DFT (r2SCAN) predicts that orthorhombic SrCaTa₂O₆ [Imm2] has a formation energy of -3.11 eV per atom.
DFT (PBEsol) predicts that hexagonal HfNbCN [P6̄m2] (remark: without LO-TO splitting) has a highest Γ-point phonon frequency of 655 cm-1.
PET-OMat-S (machine-learned potential) predicts that tetragonal VNi₅Co₄ [P4/mmm] has a formation energy of 0.08 eV per atom.
DFT-LDA predicts that monoclinic ordered Al₀.₅Ga₁.₅O₃ [Cm] has a cell volume per atom of 10.0 Å³ per atom.
RPBE predicts that monoclinic Ag₂GaAlO₄ [C2/m] has a cell volume per atom of 11.7 Å³ per atom.
DFT (PBEsol) gives rhombohedral SnZrO₃ [R3m] (+1% isotropic strain within the (0001) plane) an energy difference ΔE with respect to the unstrained lattice of 2.227 meV/atom and a mean in-plane stress σ∥ (positive = tensile) of 2.624 GPa.
DFT (PBEsol) predicts that cubic LiZrAu₂ [Fm3̄m] (at a pressure of 2 GPa) has a N(E) within ~0.2 eV of EF of 0.664 states/eV per atom and an average electron speed at the Fermi level of 4.993 10⁵ m/s.
MACE-MPA-0+D3(BJ) (machine-learned potential) gives β-silicon nitride [P6₃/m] (+2.4% isotropic strain within the (0001) plane) a cell volume per atom of 10.8 Å³ per atom. As measured, unstrained Si3N4 (P63/m) has a volume of 10.39 Å³/atom (150 K, diffraction).
MACE-MPA-0 (machine-learned potential) predicts that a 2D form of lead(II) selenide (in-plane εxx = εyy = +2.4%) has an energy difference ΔE with respect to the unstrained lattice of 11.21 meV/atom and a mean in-plane stress (σxx + σyy)/2 (negative in compression) of 1.435 N/m.
hybrid DFT (HSE06) predicts that zinc-blende silver(I) iodide (+1.5% isotropic strain within the (001) plane) has a calculated lowest direct bandgap of 2.471 eV. Experimentally, unstrained AgI (zincblende, F-43m) has a band gap of 2.8 eV.
MACE-MPA-0 (machine-learned potential) gives CuGaSn2O6 [R3] (remark: without LO-TO splitting) a highest Γ-point phonon frequency of 568 cm-1.
WC gives tetragonal tungstic oxide [P4/ncc] (remark: doubtful) a directional harmonic mean hole mass ⟨1/mh*⟩⁻¹ of 1.737 mₑ.
DFT (PBE) predicts that a sheet of BiSbS3 (+0.75% uniaxial strain in its plane, at right angles to a shortest lattice vector) (remark: doubtful) has a conduction band minimum below the vacuum level of 5.32 eV.
HSE06@PBE gives sibirskite (CaHBO₃) a calculated lowest direct bandgap of 6.674 eV.
DFT (PBEsol) gives a 2D form of WHfTe₄ an E_vac − EF of 5.07 eV.
rev-vdW-DF2 gives orthorhombic ordered Ge₀.₂₅Si₀.₇₅O₂ [Cmmm] (+1.6% isotropic strain within the (001) plane) a calculated Eg of 3.67 eV.
DFT (r2SCAN) predicts that tetragonal SnZr₂CGe₂ [I4̄m2] (-4.5% isotropic strain within the (001) plane) has a unit cell dimension a of 3.846 Å, a c lattice constant of 18.75 Å, a density ρ of 5.491 g/cm³, a mean nearest-neighbour distance of 2.383 Å, a minimum first-shell distance around Ge of 2.597 Å and a d_max from Ge to its first coordination shell of 2.730 Å.
DFT (PBEsol) gives rhombohedral bismuth scandate [R3c] a cell volume per atom of 13.5 Å³ per atom. As measured, BiScO3 (C2) has a volume of 13.73 Å³/atom (diffraction).
rigid-ion Morse (force field) gives BaCaTi2O6 [P4/mmm] (+0.5% biaxial strain in the (001) plane) (remark: without LO-TO splitting) a highest Γ-point phonon frequency of 763 cm-1.
DFT (PBEsol) predicts that tetragonal LaScNb₂O₈ [I4̄] (under uniaxial strain of +3% in the [001] direction, other dimensions fixed) (remark: doubtful) has an average electron effective mass of 3.22 mₑ.
DFT (PBEsol) predicts that SrHfNi4Si4 [C2/m] (+1.5% biaxial strain in the (010) plane) has a d_max from Hf to its first coordination shell of 3.107 Å and a perpendicular strain ε⊥ along the (010) normal of -1.294 %.
DFT (r2SCAN) predicts that HT-clinoenstatite magnesium metasilicate has a calculated Eg of 5.33 eV. Experimentally, MgSiO3 (enstatite, Pbca) has a band gap of 8.8 eV (300 K, normal-incidence specular reflectance).
DFT (r2SCAN) gives β-Sn [I41/amd] (at 3 GPa) a cell volume per atom of 26.2 Å³ per atom. Experiment gives Sn (I41/amd) at ambient pressure a volume of 27.05 Å³/atom (diffraction).
DFT (PBEsol) predicts that hexagonal GdCo₃B₂ [P6/mmm] (ε_[0001] = +3%, uniaxial) (remark: doubtful) has an energy difference ΔE with respect to the unstrained lattice of 6.437 meV/atom.
MACE-MPA-0 (machine-learned potential) predicts that Pd3Cu [I4/mmm] has a wavenumber of the lowest-lying optical phonon at the Brillouin zone centre (negative if imaginary) of 118.6 cm-1.
PET-MAD-S 1.6+D3(BJ) (machine-learned potential) predicts that monoclinic ordered BiI₀.₅Br₀.₅ [Cm] has a formation energy of -0.59 eV per atom.
DFT-LDA predicts that η′-Cu₆Sn₅ (+2% isotropic strain within the (001) plane) has a N(E) within ~0.4 eV of EF of 0.341 states/eV per atom.
DFT (PBEsol) predicts that tetragonal manganese metal [I4/mmm] has a cell volume per atom of 10.6 Å³ per atom. Experiment gives Mn (I-43m) a volume of 12.20 Å³/atom (diffraction).
DFT (r2SCAN) predicts that tetragonal ThPt₂Ge₂ [P4/nmm] (-1% isotropic strain within the (001) plane) has a cell volume per atom of 18.9 Å³ per atom.
PBE+D3(BJ) gives α-gallium(III) nitride (+1.5% isotropic strain within the (112̄0) plane) an energy difference ΔE with respect to the unstrained lattice of 5.580 meV/atom and a mean in-plane stress σ∥ (positive = tensile) of 5.465 GPa.
DFT (PBE) predicts that YSc2AlN4 [Cmme] (remark: doubtful) has an average electron effective mass of 0.24 mₑ.
optB88-vdW gives orthorhombic Ga₃As₂Sb [C222₁] (remark: doubtful: it includes the strain energy of another functional's geometry) a total energy with respect to the I4̄m2-ordered phase of -5.905 meV/atom.